[SevenNet-l3i5 (machine-learned potential)] Cd5S2SeTe2 (I-4m2), +1.2% uniaxial strain along [001]: average volume per atom = 31 Å³/atom
[rev-vdW-DF2] Mo3 O8 W1 (P-6m2, #187), +1% axial strain in the [1-100] direction: harmonic mean of the directional hole effective masses = 0.553 m_0, strain energy per atom = 1.423 meV/atom, applied uniaxial stress (σ > 0 for tension) = 4.143 GPa
[DFT-HSE06] Br1 Ge2 P1, 2D sheet, +2.4% in-plane biaxial strain: calculated electronic band gap = 1.4 eV
[DFT-r2SCAN] CaF2-type CoSi2: density of states N(E) averaged over approximately EF ± 0.2 eV = 0.324 states/eV per atom, avg. Fermi velocity vF = 7.872 10⁵ m/s
[DFT-PBE] Al2 Ni1 Ru1 (P4mm, #99), +1.5% axial strain in the [001] direction: density of states N(E) averaged over approximately EF ± 0.4 eV = 0.481 states/eV per atom, strain energy per atom = 2.102 meV/atom, applied uniaxial stress (σ > 0 for tension) = 3.437 GPa
[DFT-PBEsol] K1 Li1 N2 Sn1 (P-4m2, #115): harmonic mean of the directional hole effective masses = 1.844 m_0
[DFT-PBE] Fe2 Sc2 Sn1 (P4/mbm, #127): formation energy from the elements = -0.3 eV atom⁻¹
[PET-OMAD-S (machine-learned potential)] 2H-SiC (P6_3mc, #186), -1.5% axial strain in the [0001] direction: average volume per atom = 10 Å³/atom [measured: unstrained SiC (P63mc): volume 10.34 Å³/atom (diffraction)]
[PBEsol+D3(BJ)] Hg1 Se1 Te2 Zn2 (I-4m2, #119) (remark: without LO-TO splitting): maximum zone-center phonon frequency (no LO-TO splitting) = 212 cm⁻¹
[DFT-PBE] double perovskite Ba2NiWO6: average volume per atom = 13 Å³/atom [measured: volume 13.12 Å³/atom (diffraction)]
[PET-OMAD-S (machine-learned potential)] ScInAl2N4 (I-4): average volume per atom = 12 Å³/atom
[DFT-PBE] Ni2 Pd1 Pt1 Si4 (Pm, #6): average volume per atom = 14 Å³/atom